* LaNiPd3In [R3m]: PBEsol DOS near EF (about ±0.2 eV) 0.470 states/eV per atom, VRH shear modulus G 36.00 GPa, aggregate Young's modulus Y (VRH) 99.13 GPa, elastic constant C11 193.5 GPa, elastic constant C12 111.8 GPa, elastic constant C13 92.26 GPa
* Co5Pd [P4/mmm]: LDA DOS near EF (about ±0.2 eV) 1.146 states/eV per atom, spin polarization around the Fermi energy -69.54 %, maximum atom-resolved spin moment 1.675 μB
* MnPtNiGa [F-43m]: PBEsol DOS near EF (about ±0.2 eV) 0.617 states/eV per atom, Fermi-surface average of vF 4.703 10⁵ m/s, spin polarization around the Fermi energy -28.99 %, maximum atom-resolved spin moment 3.507 μB
* SrMnNiAs2 [I-4m2]: PBEsol+SOC DOS near EF (about ±0.2 eV) 0.610 states/eV per atom, maximum atom-resolved spin moment 2.875 μB, max. abs. orbital moment on a single atom 0.012 μB
* Zr3Ir2PdAl3 [P-62m], cell parameters taken from Zr3Co2PdAl3: WC DOS near EF (about ±0.2 eV) 0.404 states/eV per atom
* gamma′-Ni3Al [Pm-3m]: LDA DOS near EF (about ±0.2 eV) 1.076 states/eV per atom, Fermi-surface average of vF 2.233 10⁵ m/s, spin polarization around the Fermi energy -14.30 %, maximum atom-resolved spin moment 0.134 μB [measured: ordered moment 0.075 μB (cubic Cu3Au type (L1_2), for Ni, magnetisation)]
* Hf2CBi [P63/mmc]: PBEsol DOS near EF (about ±0.2 eV) 0.425 states/eV per atom
* Hf2Ni4ZnGa [P-3m1], +1.6% [1-100] uniaxial strain, lateral dimensions fixed: mBEEF DOS near EF (about ±0.2 eV) 0.620 states/eV per atom
* cubic Laves phase YCo2 [Fd-3m]: HSE06 DOS near EF (about ±0.2 eV) 0.372 states/eV per atom, spin polarization around the Fermi energy -45.86 %, maximum atom-resolved spin moment 1.470 μB
* Pd2Ni3GeSi3 [Amm2], under +3.6% shear between [010] and [100]: r²SCAN DOS near EF (about ±0.2 eV) 0.328 states/eV per atom, strain energy 3.109 meV/atom, σ_shear 2.051 GPa
* Fe3CuN [Pm-3m]: WC DOS near EF (about ±0.2 eV) 1.185 states/eV per atom, spin polarization around the Fermi energy -45.89 %, maximum atom-resolved spin moment 2.199 μB
* FeCuGa2 [P4/mmm]: PBEsol+SOC DOS near EF (about ±0.2 eV) 0.553 states/eV per atom, maximum atom-resolved spin moment 1.566 μB, max. abs. orbital moment on a single atom 0.071 μB
* Mg2AlSi2 [Immm]: N12-SX DOS near EF (about ±0.2 eV) 0.276 states/eV per atom
* MnS5F [C2]: rev-vdW-DF2 DOS near EF (about ±0.2 eV) 0.299 states/eV per atom, spin polarization around the Fermi energy 17.65 %, maximum atom-resolved spin moment 3.545 μB
* Ta3Au [Cmmm], at 8 GPa: PBEsol+SOC DOS near EF (about ±0.2 eV) 0.755 states/eV per atom, Fermi-surface average of vF 4.067 10⁵ m/s
* Rh7Ag [Fm-3m]: PBEsol DOS near EF (about ±0.2 eV) 1.563 states/eV per atom
* LuFeNS [P4/mmm]: rSCAN (remark: not the ground state; doubtful: the run may have ended in a false, metastable or unconverged electronic or spin state) DOS near EF (about ±0.2 eV) 0.689 states/eV per atom, Fermi-surface average of vF 2.399 10⁵ m/s, spin polarization around the Fermi energy -84.62 %
* ZrTaS2Te2 [P3m1], uniaxial strain ∥ [1-100]: -3.6%: rev-vdW-DF2 DOS near EF (about ±0.2 eV) 0.593 states/eV per atom, strain energy 10.01 meV/atom, σ (uniaxial, tension positive) -3.469 GPa
* C15 PuNi2 [Fd-3m]: WC (remark: doubtful: the average over energy may be far from the value at the Fermi level itself, and can even change the other way) DOS near EF (about ±0.2 eV) 2.279 states/eV per atom
* Mn2CoPb3 [Cmmm], on the lattice of Mn2CoSn3: TASK DOS near EF (about ±0.2 eV) 0.477 states/eV per atom, spin polarization around the Fermi energy -21.51 %, maximum atom-resolved spin moment 3.572 μB
* In2NBi [P4/nmm], on the lattice of La2NBi: PBEsol DOS near EF (about ±0.2 eV) 0.644 states/eV per atom
* Pd3Al [Pm-3m]: HSE06 DOS near EF (about ±0.2 eV) 0.444 states/eV per atom, Fermi-surface average of vF 5.783 10⁵ m/s
* ZrS [P-62m]: MS0 DOS near EF (about ±0.2 eV) 0.268 states/eV per atom
* Re3Ge [I4/mmm], cell parameters taken from Mn3Ge: r²SCAN-L DOS near EF (about ±0.2 eV) 0.840 states/eV per atom, Fermi-surface average of vF 5.184 10⁵ m/s